According to rev-vdW-DF2, Si2SbAsTe5 [P3m1] (P3m1 order with 10% unlike pairs) has a ρ of 5.982 g cm⁻³, a ⟨dNN⟩ of 2.894 Å, a unit cell dimension a of 4.135 Å and a unit cell dimension c of 33.41 Å.
At the DFT-PBEsol level, tetragonal BaO2 [I4/mmm] shows a mean atomic volume of 16.2 Å³/atom. As measured, it has a volume of 16.52 Å³/atom (diffraction).
At the DFT (LDA) level, AuBr [P42/ncm] shows a theoretical minimum direct energy gap of 1.357 eV.
According to HSE06@PBE, NaGe3P3 [Pmc21] has a theoretical minimum direct energy gap of 2.001 eV.
At the DFT-PBE level, GaAlAsSb [P3m1] (+1% [1-100] uniaxial strain, lateral dimensions fixed) shows a ⟨dNN⟩ of 2.562 Å, a shortest center-to-vertex distance in the Al coordination polyhedron of 2.495 Å and a d_max from Al to its first coordination shell of 2.695 Å.
At the PET-OMat-S (machine-learned potential) level, AlIn [P4/mmm] (+1.5% strain applied along the [001] axis) (remark: doubtful: it relaxed to a cell whose proportions differ from the given one's by over 8%) shows a frequency of the lowest Γ-point optical mode (negative values denote imaginary frequencies) of 74.68 cm-1.
At the MACE-MPA-0 (machine-learned potential) level, Sn5Si9 [Imm2] shows a mean atomic volume of 25.0 Å³/atom.
At the revPBE level, L12 TaIr3 [Pm-3m] shows a theoretical Eg of 0.00 eV.
According to PBE+D3(BJ), Te3O4 [Pmmm] (pressurized to 4 GPa) has a unit cell dimension a of 5.402 Å, a b-axis length of 6.176 Å, a unit cell dimension c of 8.365 Å, a ρ of 5.316 g cm⁻³, a ⟨dNN⟩ of 2.069 Å and a shortest center-to-vertex distance in the Te coordination polyhedron of 1.981 Å.
According to MEAM (force field), alpha-Ti [P63/mmc] (+1.5% uniaxial strain along [11-20]) has a mean atomic volume of 17.7 Å³/atom. As measured, unstrained Ti (P63/mmc) has a volume of 17.66 Å³/atom (diffraction).
At the rSCAN level, Ga4AlAs5 [I-4m2] (remark: doubtful: it includes the strain energy of another functional's geometry) shows an E_f of -0.48 eV atom⁻¹.
At the DFT-PBEsol level, HfGe3O8 [Pmmm] (remark: doubtful: it includes the strain energy of another functional's geometry) shows an E_f of -2.14 eV atom⁻¹.
At the r2SCAN+rVV10 level, Si5C7 [Amm2] (pressurized to 1.5 GPa) shows a d_max from C to its first coordination shell of 1.733 Å and a volume change of -4.795 %.
According to DFT-PBEsol, AlGaPAs [Pmc21] (pressurized to 1 GPa) has a d_max from As to its first coordination shell of 2.443 Å and a volume change of -1.234 %.
According to SevenNet-0 (machine-learned potential), Mn3Rh2Al3 [P-6m2] has a G_Hill of 41.87 GPa, an E_Hill of 114.0 GPa, an elastic tensor component C11 of 212.2 GPa, an elastic tensor component C12 of 133.7 GPa, an elastic tensor component C13 of 76.84 GPa and an elastic tensor component C33 of 240.1 GPa.
According to RPBE, HfTi3Nb2N6 [P3m1] (pressurized to 6 GPa) has an electronic DOS in a window of about ±0.4 eV centered on the Fermi energy of 0.413 states/eV per atom.
At the DFT (LDA) level, Ge3Si [P-4m2] shows a frequency of the lowest Γ-point optical mode (negative values denote imaginary frequencies) of 88.75 cm-1.
At the GLLB-SC level, a two-dimensional structure of GaScS3 shows a theoretical minimum direct energy gap of 2.659 eV.
According to DFT-r2SCAN, zinc-blende ScN (remark: doubtful) has a hole effective mass mh* harmonically averaged over directions of 1.751 m0.
At the PBE+D3(BJ) level, WSeTe [R3m] shows a mean atomic volume of 22.0 Å³/atom.
According to PBE+D3(BJ), Al2Pb [I4/mmm] has an electronic DOS in a window of about ±0.2 eV centered on the Fermi energy of 0.468 states/eV per atom and an average electron speed at the Fermi level of 11.31 10⁵ m/s.
According to DFT-PBEsol, a sheet of GeBi2Te4 (remark: doubtful) has a conduction band minimum below the vacuum level of 4.26 eV.
At the DFT-PBE level, IrRuGeSi [Pmn21] shows an E_f of -0.40 eV atom⁻¹.
According to revTPSS, Ti2CuAl [Pmmm] has an electronic DOS in a window of about ±0.2 eV centered on the Fermi energy of 0.992 states/eV per atom.
At the DFT-r2SCAN level, Ge2SiN4 [R3m] (+1.5% biaxial strain in the (0001) plane) shows a hole effective mass mh* harmonically averaged over directions of 0.691 m0.
At the DFT-PBEsol level, HfTaNb2C4 [P-6m2] (-1.5% strain applied along the [0001] axis) shows a theoretical Eg of 0.00 eV.
According to DFT-PBEsol, In6NAs5 [P3m1] has a theoretical Eg of 0.00 eV.
At the DFT-PBE level, Mn2AlC2 [Cmmm] (fixed Mn2AlB2 cell) shows a ⟨dNN⟩ of 1.997 Å and a mean distance between the carbon site and the 2 closest atoms of 1.738 Å.
According to PET-OMat-S (machine-learned potential), Hf2Zr3Ga [P-6m2] has an elastic tensor component C44 of 41.53 GPa.
At the DFT-PBEsol level, a two-dimensional structure of TaSSe shows an electronic DOS in a window of about ±0.2 eV centered on the Fermi energy of 0.804 states/eV per atom and a mean 2D Young's modulus of 100.1 N/m.
At the DFT-r2SCAN level, NaLiTa2Se6 [Cmmm] shows an E_f of -0.82 eV atom⁻¹.
At the PET-OMAD-S (machine-learned potential) level, HgSb3 [Pm-3m] shows a frequency of the lowest Γ-point optical mode (negative values denote imaginary frequencies) of -42.73 cm-1.